Simulation summary

Hf2N2ICl (P2_1/m); r2SCAN+D4; mean atomic volume 22.5 Å^3/atom
10^17.5 cm⁻³ Li-doped SnO from growth at 400 °C and anion share 1; VASP (PBEsol with hybrid band edges) (remark: in holes, at the solubility limit); common logarithm of the doping limit per cubic centimetre 18.41
RaRh2 (P4332); DFT (r2SCAN); energy above the lowest-energy combination of other phases -28 meV atom⁻¹; electronic DOS g(E_F) 0.78 per eV per atom
PdSbTe (P2_13); DFT (r2SCAN); enthalpy of formation -0.37 eV atom⁻¹
AlCa3P3 (Pnma); DFT (r2SCAN); density 2.50 g/cm³; energy above the lowest-energy combination of other phases -31 meV atom⁻¹; E_coh per atom 4.13 eV atom⁻¹
PbRhY(11-21) surface (P-62m); DFT-PBE; γ_surf 0.93 J m⁻²
SnPd6Ca (P6_3/mmc), carbon in an interstitial position (C_i); DFT (r2SCAN); C binding energy (one added atom) -0.90 eV; excess volume of the cell with one added C atom over the pristine cell 8.4 Å^3; net cell magnetic moment change ΔM for one added C atom 0.00 μB
ThCr2Si2-type Co2PrSi2(001) surface; learned potential, on a structure that it relaxed and DFT didn't; E_ads(C) from an ML potential on its own relaxed geometry without DFT relaxation 2.21 eV; ML-potential ΔE_ads(CH3) on the ML-relaxed, not DFT-relaxed, structure 0.07 eV; C adsorption energy minus CH3 adsorption energy from a machine-learned potential (geometry optimised with that potential, not DFT) 2.13 eV
RbAs4O6I (P6/mmm); r2SCAN+rVV10; net spin moment 0.00 Bohr magnetons per atom
CaY2CF4 (P-3m1); DFT (r2SCAN); density 4.43 g/cm³; energy above the lowest-energy combination of other phases 194 meV atom⁻¹; E_coh per atom 5.77 eV atom⁻¹
B2 ZnY (Pm-3m); DFT (r2SCAN); mean atomic volume 22.7 Å^3/atom; vs measured: volume 22.56 Å³/atom (diffraction)
ZnAl2S4 (Pmm2); DFT (r2SCAN); density 2.80 g/cm³; energy above the lowest-energy combination of other phases 60 meV atom⁻¹; E_coh per atom 4.07 eV atom⁻¹; vs measured: ZnAl2S4 (wurtzite, P63mc): density 2.65 g/cm³ (direct experimental density, not x-ray)
Hf4Ni2C (Fd-3m); DFT (r2SCAN); net spin moment 0.00 Bohr magnetons per atom
PtMgBa(001) surface (P4/nmm); r2SCAN+rVV10; γ_surf 0.33 J m⁻²
Rh3Ir/Ir(111); our DFT code (PBE); center of the d band -2.06 eV; minimum exchange energy with the second layer -0.03 eV; overpotential η of oxygen reduction 1.41 V; hydrogen overpotential 0.47 V
CdCl2 (cadmium dichloride) (P4/nmm); HSE06+D3; net spin moment 0.00 Bohr magnetons per atom